Compound  Space group  System  expt.  Theory  Remark  Result
NiZr6Te2  #189  -  -  DFT (PBE)  -  computed energy gap 0.0 eV
CoNb3S6  P6322  -  -  DFT (PBEsol)  -  atomic volume 16 A^3/atom
AlGa2N3  #156  O substitutional on N (O_N) (next to 4 Ga), +4.5% (0001) biaxial strain ({111} of the parent cubic lattice), 1 out of 12 replaced  AlGa2N3 (alloy, P63mc): band gap = 4.09 eV (film, photoluminescence peak)  DFT (PBEsol)  -  computed width of the largest electronic gap close to EF 1.391 eV; computed E_LUMO − E_HOMO 0.000 eV
BiAsO4  I41/a  neutral O vacancy, 24-atom cell  -  PBE0  -  computed width of the largest electronic gap close to EF 4.734 eV; computed E_LUMO − E_HOMO 4.734 eV
half-Heusler ScPdSb  F-43m  (110) surface, 6.7 Å film  -  WC  doubtful: it includes the strain energy of another functional's geometry  γ_surf 1.4 J/m2
CdY2P2Br2  #160  Se substitutional on Br (Se_Br) (3-fold site), 12.5% Se doping  -  DFT (PBEsol)  doubtful: the moment doesn't fit the electron count, so bands are partly filled on this k-mesh  net spin magnetic moment per cell 0.744 Bohr magnetons; highest spin moment of any atom 0.170 Bohr magnetons
Li2AgPd  Fm-3m  (110) surface, 8.4 Å film  -  vdW-DF-cx  -  WF 3.8 eV
Mg3Cd3S3Te2Se  P31m  neutral Se-on-Te antisite, 36-atom cell, from the pure elements  -  r2SCAN meta-GGA  doubtful: it includes the strain energy of another functional's geometry  ΔEf -0.7 eV
ordered W0.5Mo0.5S2  #8  2D form, 2 ML  bulk W0.5Mo0.5S2 (alloy, P63/mmc): smallest direct gap = 1.92 eV (80 K, reflectance)  DFT-LDA  -  computed direct gap Eg,dir 1.657 eV
NiAl4  R-3m  neutral Al vacancy (3-fold site), 35-atom cell, Al-rich  -  SevenNet-0 (machine-learned potential)  -  ΔEf 1.1 eV
InSrAs  #156  -  -  SevenNet-l3i5 (machine-learned potential)  -  single-crystal elastic constant C44 13.74 GPa
chalcopyrite lithium gallium telluride  #122  -  -  DFT (PBEsol)  -  atomic volume 29 A^3/atom
HfSn2S5Se  P3m1  neutral S vacancy (site 2 of 5), 36-atom cell  -  HSE06@PBE  -  computed width of the largest electronic gap close to EF 1.400 eV; computed E_LUMO − E_HOMO 1.400 eV
Cd5S3Se2  R3m  (11-20) surface, 8.5 Å film  -  DFT (PBE)  -  VBM depth below vacuum 5.9 eV
germanium dioxide (001) surface  #141  thickness t = 13.7 Å  -  DFT (PBEsol)  -  ⟨dNN⟩ 1.884 angstrom; height difference between the highest and lowest nuclei in the film 12.37 angstrom; minimum interatomic distance 1.868 angstrom
Hg4CdSeTe4  R3m  (11-20) surface, 9.1 Å film  -  r²SCAN0  -  computed energy gap 2.2 eV
Si4N4SeO  #8  neutral interstitial N (N_i), supercell size: 30 atoms  -  mBJ  -  computed E_LUMO − E_HOMO 3.094 eV
GaAl2In2As4Sb  #8  -  -  DFT (PBEsol)  -  harmonic mean of the directional hole effective masses 0.077 m0; enthalpy of mixing ΔH_mix from the Cm end members In2Ga3As4Sb and In2Al3As4Sb 8.282 meV per atom
ordered AuAl1.75Ga0.25  #215  -  -  SevenNet-l3i5 (machine-learned potential)  -  shear sound speed (polycrystalline) 1.525 km/s; θD^el 194.0 K
InSb  P3m1  Pb substituting for In, 1 in 18  -  DFT (PBE)  doubtful: it includes the strain energy of another functional's geometry  substitutional energy 0.7 eV
Sn4Pd  #68  -  formation enthalpy = -135 kJ/mol  DFT (PBE)  -  enthalpy of formation -0.2 eV per atom
PdPt3GeSi3  Pm  -  -  DFT (PBEsol)  -  ρ 11.67 g/cc; ⟨dNN⟩ 2.432 angstrom; lattice constant a 5.611 angstrom; lattice parameter b 3.589 angstrom; c 5.996 angstrom; lattice angle β of the conventional cell 90.13 degrees
Al2GaIn3P6  #156  neutral missing P atom (V_P) (site 3 of 6), supercell size: 36 atoms  -  DFT (PBE)  doubtful: the moment doesn't fit the electron count, so bands are partly filled on this k-mesh  net spin magnetic moment per cell 0.518 Bohr magnetons; highest spin moment of any atom 0.117 Bohr magnetons
Al4As2PSb  #6  -  -  DFT (PBE)  -  average bond length from As to its 4 closest atoms 2.500 angstrom; average bond length from P to its 4 closest atoms 2.439 angstrom